| crystal | symmetry | case | theory | remark | result | measured |
|---|---|---|---|---|---|---|
| GaAl2BP4 | P3m1 | - | WC | - | calculated minimum direct energy gap 0.747 eV | - |
| orthorhombic CsPbBr3 | Pnma | +0.8% uniaxial strain along [001] | DFT-LDA | - | average volume per atom 34.3 Å³/atom | unstrained CsPbBr3 (Pnma): volume = 39.83 Å³/atom (diffraction) |
| Cd4Se2SnTe3 | No. 160 | - | PET-MAD-S 1.6 (machine-learned potential) | - | compression modulus 52 GPa | - |
| Rb2MgI4 | I4/mmm | - | HSE06+BSE | - | EB of the lowest-lying direct exciton 0.611 eV; spectral position of the lowest-energy bright exciton 3.197 eV; n at 589 nm including e–h interaction 2.090 | - |
| Ir2SnY | No. 139 | - | GGA-PBEsol | - | compression modulus 177 GPa | - |
| AuCsS3 | No. 15 | - | DFT-LDA | doubtful: it includes the strain energy of another functional's geometry | formation energy from the elements -0.52 eV/atom | - |
| OSZn2 | No. 122 | - | rMS-RPBEl | - | electron band mass 0.16 m_e | - |
| Pt2Si2TiZr | No. 115 | - | HSE06 hybrid DFT | - | calculated E_gap 1.75 eV | - |
| BaAg2Sn2 | I4/mmm | +1.5% biaxial strain in the (100) plane | GGA-PBEsol | - | unit-cell edge length c 11.54 Å; D_calc 7.392 g cm⁻³; mean NN distance 2.961 Å; minimum first-shell distance around Sn 2.778 Å; longest Sn–neighbour distance in the first coordination sphere 2.907 Å; relative change in the (100) interplanar spacing -0.977 % | unstrained BaAg2Sn2 (I4/mmm): a = 4.81, c = 11.35 Å (single crystal, single-crystal X-ray diffraction); unstrained BaAg2Sn2 (ThCr2Si2 type, I4/mmm): density = 7.47 g/cm³ (X-ray density, X-ray diffraction) |
| Cl2CuK | No. 122 | +1.5% equibiaxial strain in (001), other strain components zero | HSE06+BSE | - | EB of the lowest-lying direct exciton 0.714 eV; spectral position of the lowest-energy bright exciton 2.230 eV | - |
| B5N3PAs | Imm2 | at 4 GPa | PET-OMat-S (machine-learned potential) | - | average volume per atom 8.2 Å³/atom | - |
| CaF6LaNa | No. 143 | - | HSE06 hybrid DFT | - | lowest optical phonon frequency at Γ (imaginary shown as negative) 93.04 1/cm | - |
| AlGaN2Y6 | No. 225 | - | r2SCAN meta-GGA | - | cell length a 9.506 Å; D_calc 5.089 g cm⁻³; mean NN distance 2.573 Å; minimum first-shell distance around Ga 3.361 Å; longest Ga–neighbour distance in the first coordination sphere 3.361 Å | - |
| BaCdO2 | P3121 | - | GGA-PBEsol | - | Voigt–Reuss–Hill shear modulus 17.46 GPa; Young's modulus E in the Hill approximation 48.66 GPa; elastic modulus C11 105.7 GPa; elastic modulus C12 74.97 GPa; elastic modulus C13 57.47 GPa | - |
| Be3CdS3Se | No. 160 | - | BEEF-vdW | without LO-TO splitting | highest-frequency Γ mode without LO–TO splitting 608 1/cm | - |
| Cl6KNaSn2 | No. 146 | - | PET-MAD-S 1.6 (machine-learned potential) | - | formation energy from the elements -1.56 eV/atom | - |
| HgO2Sr | No. 194 | - | HSE06 hybrid DFT | - | calculated E_gap 4.02 eV | - |
| BiGaO3 | No. 54 | +2.4% strain along the [001] axis, no transverse cell relaxation | HSE06 hybrid DFT | - | calculated minimum direct energy gap 3.193 eV | - |
| Ga6InN7 | No. 160 | - | GGA-PBEsol | - | electron band mass 0.12 m_e | - |
| CsGaTe2 | No. 5 | - | B3PW91 | - | calculated minimum direct energy gap 2.852 eV | - |
| Au2MgO4 | No. 88 | - | GGA-PBEsol | - | formation energy from the elements -0.92 eV/atom | - |
| SrMoO4 | C2/c | - | DD-PBE0 | - | calculated E_gap 5.32 eV | - |
| S2Se4Ti2Zr | No. 5 | - | HSE06 hybrid DFT | - | calculated minimum direct energy gap 1.151 eV; direction-averaged hole mass mh (harmonic mean) 0.283 m_e | - |
| InGaTe | P3m1 | - | HSE06 hybrid DFT | - | Debye temperature from elastic constants 181.5 K | - |
| Rb2NaZnF6 | Fm-3m | - | GGA-PBEsol | - | lowest optical phonon frequency at Γ (imaginary shown as negative) 80.80 1/cm | - |
| Cu2In | No. 227 | - | GGA-PBEsol | - | mean free path le of conduction electrons at room temperature 18.69 nm | - |
| BaLi2Na2P2 | No. 166 | - | r2SCAN meta-GGA | - | lowest optical phonon frequency at Γ (imaginary shown as negative) 81.85 1/cm; one-third of the trace of the high-frequency dielectric tensor 6.691; long-wavelength index of refraction (isotropic average) 2.587 | - |
| SrBi2ZrO6 | R3 | at 4 GPa | LDA (VWN) | - | calculated E_gap 3.05 eV | - |
| Al2AsGa2N3 | No. 35 | - | r2SCAN meta-GGA | - | Voigt–Reuss–Hill shear modulus 84.03 GPa; Young's modulus E in the Hill approximation 211.8 GPa; Voigt-Reuss-Hill Poisson ratio ν_VRH 0.260; estimated Vickers hardness (empirical correlation) 12.69 GPa; longitudinal sound speed in the polycrystalline material 7.348 km/s; isotropic aggregate VS 4.182 km/s | - |
| Pb5S2Se2Te | No. 160 | +2% strain along the [0001] axis, no transverse cell relaxation | MACE-MPA-0 (machine-learned potential) | - | elastic strain energy 2.222 meV/atom; applied uniaxial stress (σ > 0 for tension) 1.070 GPa | - |
| GaInN4Sc2 | No. 160 | +2.4% uniaxial strain parallel to [0001] | SCAN+rVV10 | - | average volume per atom 11.3 Å³/atom | - |
| Ba2H5Ir | No. 107 | - | MACE-MPA-0 (machine-learned potential) | - | average volume per atom 16.8 Å³/atom | - |